{"compound": "SbNO2F6", "space_group": "Cmmm", "method": "LDA", "calculated direct band gap [eV]": 3.495}
{"compound": "HgN3", "space_group": "P21/c", "system": "at 1 GPa", "method": "MS1", "calculated direct band gap [eV]": 2.818}
{"compound": "Ga2SeS", "space_group": "Cm", "system": "-3% uniaxial strain along [100]", "method": "r²SCAN", "calculated direct band gap [eV]": 2.129}
{"compound": "BaGe3Te4", "space_group": "Pm", "method": "r²SCAN", "calculated direct band gap [eV]": 0.736}
{"compound": "wurtzite GaP", "system": "+3.38% shear strain between [1-100] and [11-20]", "lab value": "GaP (P63mc): band gap 2.19 eV (nanostructure, film, 10 K, photoluminescence excitation)", "method": "LDA", "calculated direct band gap [eV]": 1.048}
{"compound": "C6H15N3O7", "space_group": "P21", "system": "at 2 GPa", "method": "rVV10", "calculated direct band gap [eV]": 3.587}
{"compound": "Mg4SSe2Te", "space_group": "C222", "system": "+1.6% uniaxial strain along [001]", "method": "HSE", "calculated direct band gap [eV]": 3.286}
{"compound": "C8H10O4", "space_group": "P21", "method": "r²SCAN+D3(BJ)-ATM", "calculated direct band gap [eV]": 5.406}
{"compound": "Ag4Al3GaTe8", "space_group": "Cm", "system": "-1.5% uniaxial strain along [001]", "method": "TASK", "calculated direct band gap [eV]": 0.418}
{"compound": "PbTiP2O8", "space_group": "C2/m", "method": "mTASK", "calculated direct band gap [eV]": 3.776}
{"compound": "Ag3TaS3Te", "space_group": "R3m", "method": "GGA-PBEsol", "calculated direct band gap [eV]": 2.106}
{"compound": "Ta4Ir5P5", "space_group": "I-4", "system": "at 6 GPa", "method": "PBE0-1/3", "calculated direct band gap [eV]": 3.006}
{"compound": "LiLuPdGe", "space_group": "F-43m", "method": "HSE", "calculated direct band gap [eV]": 1.010, "harmonic mean of the directional hole effective masses [m0]": 0.175}
{"compound": "LiBi2NbSe6", "space_group": "C2/m", "method": "r²SCANh", "calculated direct band gap [eV]": 1.034}
{"compound": "NaInS2", "space_group": "I-42d", "method": "HSE", "calculated direct band gap [eV]": 3.078}
{"compound": "Bi3AsS3Te3", "space_group": "Pm", "method": "LDA", "calculated direct band gap [eV]": 0.415}